DFT results

- FeSn<sub>2</sub> in I4/mcm: MVS calculated E<sub>g</sub> 0.00 eV
- BaLaTi2O6 in P4/mmm, at 15 GPa: PBEsol+DMFT calculated E<sub>g</sub> 0.00 eV
- Cd2SiO4 in I4/mmm, on the lattice of Ca2SiO4: r2SCAN elastic stiffness c33 297.6 GPa, elastic stiffness c44 79.44 GPa, Voigt-Reuss-Hill Poisson ratio ν<sub>VRH</sub> 0.322, longitudinal wave speed c<sub>L</sub> in a polycrystal 6.457 km s⁻¹, transverse wave speed c<sub>T</sub> in a polycrystalline solid 3.310 km s⁻¹, θ<sub>D</sub>^el 501.9 K
- HoSCl in Pmmn: CHGNet 0.3.0+D3(BJ) (machine-learned potential) VRH shear modulus G 10.00 GPa, Hill-averaged Young's modulus 26.06 GPa, Voigt-Reuss-Hill Poisson ratio ν<sub>VRH</sub> 0.303
- Cu<sub>6</sub>Ni in Fmmm: MACE-MPA-0 (machine-learned potential) lowest optical phonon frequency at Γ (imaginary shown as negative) -58.67 cm⁻¹
- Li<sub>5</sub>NiTi<sub>2</sub> in I4/mmm, in the Ti<sub>2</sub>NiZn<sub>5</sub> lattice: HSE06 calculated E<sub>g</sub> 0.00 eV
- AsBi<sub>2</sub>Cd<sub>6</sub>Ti<sub>15</sub> in Fmmm: PET-MAD-S 1.6 (machine-learned potential) atomic volume 18.1 Å³/atom
- Al<sub>3</sub>InP<sub>4</sub> in Amm2, (100) biaxial strain, ε = +1%: MACE-MPA-0 (machine-learned potential) total energy per atom referenced to zero strain 2.407 meV atom⁻¹, mean in-plane stress σ<sub>∥</sub> (positive = tensile) 1.737 GPa
- AuCuIn<sub>2</sub>Ni<sub>2</sub> in P3m1: vdW-DF (remark: doubtful: it includes the strain energy of another functional's geometry) ΔE<sub>f</sub> 0.14 eV per atom
- Ti5Co4Al in P4/mmm: PET-OMat-S (machine-learned potential) lowest optical phonon frequency at Γ (imaginary shown as negative) 64.54 cm⁻¹
- HgSSeZn in P3m1, (10-10) biaxial strain, ε = -4.5%: MACE-MPA-0+D3(BJ) (machine-learned potential) total energy per atom referenced to zero strain 28.24 meV atom⁻¹, mean in-plane stress σ<sub>∥</sub> (positive = tensile) -4.032 GPa
- Mn4PAs3 in Pm, +3.6% uniaxial strain along [001]: r2SCAN electronic DOS in a window of about ±0.2 eV centered on the Fermi energy 0.579 states/eV per atom, spin polarisation in the vicinity of the Fermi level -11.86 %, maximum site-projected spin moment 2.437 μB
- C<sub>5</sub>H<sub>13</sub>O<sub>3</sub>P in P2<sub>1</sub>/c, P = 1 GPa: r²SCANh calculated E<sub>g</sub> 6.71 eV
- GaNi<sub>5</sub>Se<sub>2</sub> in I4/mmm, (001) biaxial strain, ε = -3%: r2SCAN calculated E<sub>g</sub> 0.00 eV
- Cs2Cd2PBi in P4mm: r2SCAN mass per unit volume 5.887 g/cc, average nearest-neighbor distance 3.145 angstrom, a 4.806 angstrom, unit cell dimension c 8.922 angstrom, average distance from the P site to its 4 nearest neighbors 2.811 angstrom
- Cu<sub>2</sub>MgO<sub>4</sub>Zn in Pmm2: HSE06 (remark: doubtful) net magnetic moment μ 0.00 Bohr magnetons per atom
- Al<sub>4</sub>Co<sub>2</sub>Ni in R-3m: MACE-MPA-0 (machine-learned potential) ΔE<sub>f</sub> -0.54 eV per atom
- Ga<sub>2</sub>O<sub>6</sub>Sr<sub>3</sub> in R-3c: SevenNet-0+D3(BJ) (machine-learned potential) atomic volume 15.6 Å³/atom
- Mg2SiO4 in C2/m: r2SCAN average distance from the Si site to its 6 nearest neighbors 1.838 angstrom
- Al<sub>3</sub>NiPd<sub>2</sub>Zr<sub>3</sub> in P-62m, +1% uniaxial deformation along [11-20]: HSE06 electronic DOS in a window of about ±0.2 eV centered on the Fermi energy 0.213 states/eV per atom
- CoIr<sub>4</sub>Pd<sub>3</sub>Sr<sub>8</sub> in R3m: rMGGAC net magnetic moment μ 0.15 Bohr magnetons per atom
- Pb2MgNSb in P4/mmm: PET-OMat-S (machine-learned potential) VRH shear modulus G 26.28 GPa, Hill-averaged Young's modulus 68.74 GPa, elastic stiffness c11 95.59 GPa, elastic stiffness c12 30.44 GPa, elastic stiffness c13 41.75 GPa, elastic stiffness c33 126.7 GPa
- Se<sub>2</sub>Sn<sub>3</sub>Te in P-3m1: optB88-vdW ΔE<sub>f</sub> -0.47 eV per atom
- Cl in Cmce: PET-OMAD-S+D3(BJ) (machine-learned potential) (remark: doubtful: it relaxed to a cell whose proportions differ from the given one's by over 8%) atomic volume 23.8 Å³/atom [expt.: volume = 29.05 Å³/atom (diffraction)]